{"compound": "monoclinic Ba3ZrO5", "space_group": "#8", "method": "DFT-HSE06", "formation energy [eV per atom]": -3.00}
{"compound": "hexagonal LaIrIn", "space_group": "#189", "method": "DFT-PBE", "formation energy [eV per atom]": -0.66}
{"compound": "orthorhombic Nb3InH", "space_group": "#40", "method": "DFT-r2SCAN", "formation energy [eV per atom]": -0.16}
{"compound": "MgAlSiN3", "space_group": "Cc", "method": "DFT-r2SCAN", "formation energy [eV per atom]": -1.46}
{"compound": "orthorhombic Sc3ZnB4", "space_group": "#47", "method": "DFT-r2SCAN", "formation energy [eV per atom]": -0.71}
{"compound": "NaRuIrO6", "space_group": "P21/m", "method": "DFT-r2SCAN", "formation energy [eV per atom]": -0.98}
{"compound": "K3Mo2Cl9", "space_group": "P63/m", "method": "r2SCAN+U+rVV10", "formation energy [eV per atom]": -1.73}
{"compound": "orthorhombic Mg2HgF6", "space_group": "#60", "method": "DFT-r2SCAN", "formation energy [eV per atom]": -3.07}
{"compound": "orthorhombic PbBr2", "method": "optB86b-vdW", "formation energy [eV per atom]": -0.93, "experiment": "formation enthalpy -277.4 kJ/mol (298 K)"}
{"compound": "Sr8Fe2As2O7", "space_group": "R-3m", "method": "DFT-r2SCAN", "formation energy [eV per atom]": -2.30}
{"compound": "Bi2GaAlO6", "space_group": "R3", "method": "r2SCAN+rVV10", "formation energy [eV per atom]": -2.03}
{"compound": "rhombohedral PbZnF6", "space_group": "#148", "method": "DFT-r2SCAN", "formation energy [eV per atom]": -2.29}
{"compound": "rhombohedral Li2MgPt3O8", "space_group": "#166", "method": "DFT-r2SCAN", "formation energy [eV per atom]": -1.38}
{"compound": "monoclinic Ge2ClF7", "space_group": "#8", "method": "r2SCAN+D4", "formation energy [eV per atom]": -2.36}
{"compound": "rock salt YAs", "method": "DFT-PBE", "formation energy [eV per atom]": -1.57, "experiment": "formation enthalpy -324 kJ/mol (298 K, thermochemical tables)"}
{"compound": "orthorhombic CuF2", "space_group": "#33", "method": "DFT-r2SCAN", "formation energy [eV per atom]": -1.82, "experiment": "CuF2 (P21/c): formation enthalpy -542.7 kJ/mol (298 K)"}